Formula & Symmetry & System & measured & Method & Remark & Result \\
\hline
Al1 As2 B1 & P3m1, #156 & - & - & GGA-PBE & - & theoretical bandgap energy 0.2 eV \\
AlTaNbMo3 & Cmm2 & - & - & PET-OMat-S (machine-learned potential) & - & isotropic shear modulus μ (Hill approximation) 59.87 GPa; polycrystalline Young's modulus (Hill) 163.0 GPa; Poisson's ratio ν$_H$ in the Hill approximation 0.362; longitudinal sound velocity v$_l$ (polycrystalline) 5.282 km/s; transverse wave speed c$_T$ in a polycrystalline solid 2.460 km/s; Debye temperature Θ$_D$ from the average sound velocity 324.1 K \\
ordered Ge$_{1.5}$Si$_{1.5}$N$_4$ & P-6, #174 & under uniaxial strain of +0.5% in the [0001] direction & - & GGA-PBEsol & - & theoretical bandgap energy 3.1 eV \\
ordered W$_{0.5}$Mo$_{0.5}$S$_2$ & P-6m2, #187 & biaxially strained by -1.5% in the (0001) plane & - & PBE+D3(BJ) & - & average volume per atom 17 Å^3/atom \\
zinc-blende InP & F-43m, #216 & biaxially strained by -2% in the (001) plane & unstrained InP (F-43m): volume 25.27 Å³/atom (diffraction) & GGA-PBEsol & - & average volume per atom 25 Å^3/atom \\
Nb1 S1 Se1 & P-6m2, #187 & - & - & r2SCAN meta-GGA & doubtful & near-Fermi-level density of states (DOS, window half-width ≈ 0.4 eV) 0.666 states/eV per atom \\
Al2 Bi1 La1 O6 & I-42m, #121 & biaxially strained by +1.5% in the (001) plane & - & GGA-PBE & - & out-of-plane strain normal to (001) -1.233 % \\
Rh4CoAl3 & P3m1 & - & - & PET-OMat-S (machine-learned potential) & - & elastic constant C$_{44}$ 74.70 GPa \\
Fe5 Mn1 & P-3m1, #164 & - & - & MACE-MPA-0 (machine-learned potential) & without LO-TO splitting & maximum zone-center phonon frequency (no LO-TO splitting) 179 cm⁻¹ \\
O3 Sr1 Ti1 & R3m, #160 & fixed BaTiO$_3$ cell & unstrained O3 Sr1 Ti1 (cubic perovskite): smallest direct gap 3.75 eV (Γ-Γ) & HSE03 & - & theoretical smallest valence-to-conduction band gap at the same k-point 4.275 eV \\
As1 H1 Mg2 & P4/mmm, #123 & - & - & PET-OMAD-S (machine-learned potential) & - & bulk modulus B 57 GPa \\
Cr1 Ni1 P1 & P-62m, #189 & - & - & GGA-PBEsol & - & ρ$_{calc}$ 6.966 g/cc; mean NN distance 2.289 Å; unit-cell edge length a 6.009 Å; c 3.239 Å; mean distance between the nickel site and the 11 closest atoms 2.546 Å \\
SnSi3O8 & Cmmm & -1.2% uniaxial strain along [100] & - & GGA-PBEsol & - & unit-cell edge length a 5.967 Å; lattice constant b 6.216 Å; c 5.699 Å; ρ$_{calc}$ 5.199 g/cc; mean NN distance 1.805 Å; distance from silicon to the closest atom in its first coordination shell 1.760 Å \\
Al2 Ga3 In3 N8 & Cm, #8 & biaxially strained by +3% in the (100) plane & - & r2SCAN meta-GGA & - & theoretical bandgap energy 1.1 eV \\
beta-Ge$_3$N$_4$ & P6$_3$/m, #176 & biaxially strained by -0.75% in the (0001) plane & - & HSE06@PBE & - & theoretical smallest valence-to-conduction band gap at the same k-point 3.764 eV \\
ordered MoSe$_{0.5}$Te$_{1.5}$ & P3m1, #156 & under uniaxial strain of -2% in the [0001] direction & - & rVV10 & - & average transverse strain 0.212 % \\
Nb1 S2 Se2 W1 & P-6m2, #187 & - & - & PBE+D3(BJ) & - & near-Fermi-level density of states (DOS, window half-width ≈ 0.2 eV) 0.491 states/eV per atom \\
Cd7HgS8 & Cm & - & - & Stillinger-Weber (force field) & - & isotropic shear modulus μ (Hill approximation) 39.23 GPa; polycrystalline Young's modulus (Hill) 97.17 GPa \\
K5AgSe3 & P-62m & - & - & rSCAN & doubtful & m$_h$* (harmonic average over directions) 4.052 mₑ \\
Sn2SSe & Pmn21 & - & - & DFT-LDA & - & effective mass of electrons 0.21 mₑ \\
N2 Ni1 Rb1 Sc1 & P-4m2, #115 & - & - & MACE-MPA-0 (machine-learned potential) & without LO-TO splitting & maximum zone-center phonon frequency (no LO-TO splitting) 604 cm⁻¹ \\
GeZrO3 & Amm2 & on the lattice of GeSnO3 & - & HSE06@PBE & - & theoretical smallest valence-to-conduction band gap at the same k-point 4.169 eV \\
α-Ti$_3$AlC$_2$ & - & biaxially strained by -3% in the (0001) plane, cell otherwise fixed & - & r2SCAN meta-GGA & - & mean NN distance 2.195 Å; distance from aluminum to the closest atom in its first coordination shell 2.842 Å; longest Al bond length in the first coordination shell 2.980 Å \\
cuprite (Cu$_2$O) & - & - & band gap 2.2 eV (0 K) & r2SCANh & - & theoretical bandgap energy 1.7 eV \\